K3Co(CN)6 (P21/c): theory against experiment

Volume: calculated: DFT-r2SCAN 17.95 Å³/atom | measured: 18.50 Å³/atom (diffraction); 18.09 Å³/atom (293 K, diffraction)
Density: calculated: DFT-r2SCAN 1.92 g/cm³ | measured: 1.906 g/cm³ (monoclinic); 1.91 g/cm³ (298 K); 1.878 g/cm³ (298 K)